Calculated properties

Within WC, rutile tin(IV) oxide is found to have a theoretical VBM–CBM gap of 0.5 eV. In the lab, SnO2 (P42/mnm) shows a band gap of 3.7 eV (n-type). Within DFT-PBEsol, hexagonal scandium oxysulphide (P6₃/mmc) (+0.5% strain applied along the [11̄00] axis) is found to have a static dielectric constant κ of 17. zinc-blende ZnO (+3% strain along the [111] axis, no transverse cell relaxation) was studied in HSE06@PBE, where its theoretical E_g^dir equals 2.336 eV. Experiment gives unstrained ZnO (zinc blende, F-43m) a band gap of 3.27 eV. tetragonal BaCaO₆Zr₂ (I4̄2m) was studied in DFT-r2SCAN (remark: doubtful), where its harmonic average of the effective mass of holes over crystal directions equals 1.363 m0. hexagonal MoSeTe (P6̄m2) was studied in PBE+D3(BJ), where its a-axis lattice constant equals 3.384 angstrom, its c lattice constant equals 13.21 angstrom, its density ρ equals 7.674 g/cm^3 and its average nearest-neighbour interatomic distance equals 2.625 angstrom. Within DFT-PBEsol, HfO2 (P42/nmc) (+2% uniaxial strain along [001]) is found to have a theoretical VBM–CBM gap of 4.6 eV. When HfO2 (phase not stated) is measured, the band gap is 5.6 eV (approximate, gate dielectric). Within DFT-r2SCAN, trigonal BaK₂MgO₈P₂ (P3̄m1) (biaxial ε_∥ = -1%, (0001) plane) is found to have a strain energy of 2.291 meV atom⁻¹ and an average in-plane normal stress (+ tensile, − compressive) of -2.431 GPa. δ1-molybdenum mononitride was studied in DFT-PBEsol, where its ΔH_f equals -0.6 eV/atom. Experimentally, MoN (phase not stated) has a formation enthalpy of -70 kJ/mol. cubic C₃NTi₄ (Pm3̄m) (in the Hf₄C₃N lattice) was studied in DFT-PBE, where its density of states within about 0.2 eV of the Fermi energy equals 0.288 states/eV per atom, its G_H equals 96.59 GPa, its isotropic Young's modulus in the Voigt–Reuss–Hill (VRH) scheme equals 216.7 GPa, its elastic modulus C11 equals 166.4 GPa, its elastic modulus C12 equals 59.86 GPa and its elastic modulus C44 equals 143.8 GPa. Within DFT-PBE, monoclinic Al₂LuO₆Sc (P2₁/c) (remark: without LO-TO splitting) is found to have a highest-frequency Γ mode without LO–TO splitting of 803 1/cm. rhombohedral Se₅TeZn₆ (R32) was studied in MACE-MPA-0 (machine-learned potential), where its lowest zone-center optical phonon frequency (negative if imaginary) equals -26.84 1/cm. Within DFT-PBEsol, layered lithium niobite is found to have a lowest zone-center optical phonon frequency (negative if imaginary) of 70.53 1/cm, a direction-averaged optical dielectric constant of 8.541 and a mean long-wavelength refractive index of 2.922. Within DFT-r2SCAN, RbKMn2F8 (C2/m) is found to have a net magnetic moment μ of 0.3 μB/atom. Within SCAN, Pt2Ni3Ge2Si3 (P3m1) (at 6 GPa) is found to have a density of states within about 0.2 eV of the Fermi energy of 0.414 states/eV per atom. Bi2TiAlO6 (I4/m) (at 12 GPa) was studied in rSCAN, where its density of states within about 0.2 eV of the Fermi energy equals 0.325 states/eV per atom. Within DFT-r2SCAN, tetragonal NiO₄Y₂ (I4/mmm) is found to have a V/N of 12 A^3/atom. 4H-zinc(II) sulfide (P6₃mc) (P63mc symmetry prior to optimization) was studied in MACE-MPA-0 (machine-learned potential), where its compression modulus equals 70 GPa. Measurements on ZnS (zincblende, F-43m) find a bulk modulus of 76 GPa. Within DFT-PBE, rhombohedral AsBInSb (R3m) is found to have a Fermi-level density of states of 0.371 states/eV per atom, an elastic modulus C11 of 127.4 GPa, an elastic modulus C12 of 63.25 GPa, an elastic modulus C13 of 17.92 GPa, an elastic modulus C33 of 51.42 GPa and an elastic modulus C44 of -5.58 GPa. Within revPBE, orthorhombic ordered Sn₀.₅Ge₀.₅O₂ (Cmmm) is found to have a V/N of 12 A^3/atom. Within PBEsol+SOC, Ti3HfCP3 (R3m) (-4.5% uniaxial strain along [0001]) is found to have a density of states within about 0.2 eV of the Fermi energy of 0.517 states/eV per atom. Within DFT-PBEsol, rock-salt lead monoselenide is found to have an a-axis lattice constant of 6.098 angstrom, a density ρ of 8.384 g/cm^3 and an average nearest-neighbour interatomic distance of 3.049 angstrom. Measurements on PbSe (Fm-3m) find a = 6.124 Å and a density of 8.1 g/cm³ (clausthalite, 288 K). orthorhombic AlGa₂N₃ (Immm) (-0.5% strain applied along the [001] axis) was studied in DFT-r2SCAN, where its a-axis lattice constant equals 2.943 angstrom, its lattice constant b equals 4.175 angstrom, its c lattice constant equals 8.796 angstrom, its density ρ equals 6.405 g/cm^3, its average nearest-neighbour interatomic distance equals 2.059 angstrom and its shortest N–neighbor distance in the first coordination shell equals 2.041 angstrom. Pt2Ni2GeSi3 (Pm) (+0.5% uniaxial strain along [010]) was studied in DFT-PBE, where its density of states within about 0.2 eV of the Fermi energy equals 0.241 states/eV per atom. A nanosheet of S₅Ta₃Te was studied in DFT-PBE, where its theoretical VBM–CBM gap equals 0.0 eV. Within DFT-PBE, a sheet of MoSSe (+0.8% uniaxial strain in its plane, at right angles to a shortest lattice vector) (remark: doubtful) is found to have an E_vac − E_CBM of 4.5 eV. tetragonal CFeO₂Sr (P4/mmm) (+0.75% strain applied along the [001] axis) was studied in RPBE, where its density of states within about 0.2 eV of the Fermi energy equals 0.350 states/eV per atom, its electron spin polarization in an energy window around E_F equals -2.47 %, its max. atomic spin moment m_s equals 2.313 μB, its strain energy equals 0.552 meV atom⁻¹ and its applied uniaxial stress (σ > 0 for tension) equals 2.118 GPa. Co3PbN (Pm-3m) was studied in DFT-PBE (remark: doubtful), where its V/N equals 12 A^3/atom. orthorhombic O₆Pb₂SbTa (Pmm2) was studied in r²SCAN+rVV10, where its conduction-band effective mass equals 0.51 m0. Within DFT-PBEsol, orthorhombic CuGe₂Pt (Pnnm) is found to have a density of states within about 0.2 eV of the Fermi energy of 0.338 states/eV per atom. tetragonal AgCu₂Pd (P4/mmm) was studied in PET-OMAD-S (machine-learned potential), where its lowest zone-center optical phonon frequency (negative if imaginary) equals 118.8 1/cm. trigonal Al₃GaIn₂N₆ (P3m1) (under 10 GPa) was studied in DFT-r2SCAN, where its lowest zone-center optical phonon frequency (negative if imaginary) equals 55.41 1/cm, its direction-averaged optical dielectric constant equals 5.228 and its mean long-wavelength refractive index equals 2.287. monoclinic GeN₄Si₂ (Pm) (biaxial ε_∥ = -2%, (100) plane) was studied in HSE06@PBE, where its theoretical E_g^dir equals 5.487 eV.